B2 RuZr [Pm-3m, #221] was studied in DFT (r2SCAN), where its formation energy equals -0.73 eV per atom. In the lab, it shows a formation enthalpy of -137 kJ/mol, or -0.712 eV/atom (calorimetry).
Within DFT (r2SCAN), cubic Laves phase LuAl2 [Fd-3m] is found to have a formation energy of -0.54 eV per atom.
Within DFT (LDA), α-Na3PS4 is found to have a formation energy of -0.93 eV per atom.
witherite (BaCO3) [Pnma] was studied in optB86b-vdW, where its formation energy equals -2.42 eV per atom. As measured, it has a formation enthalpy of -1213 kJ/mol (witherite, 298 K).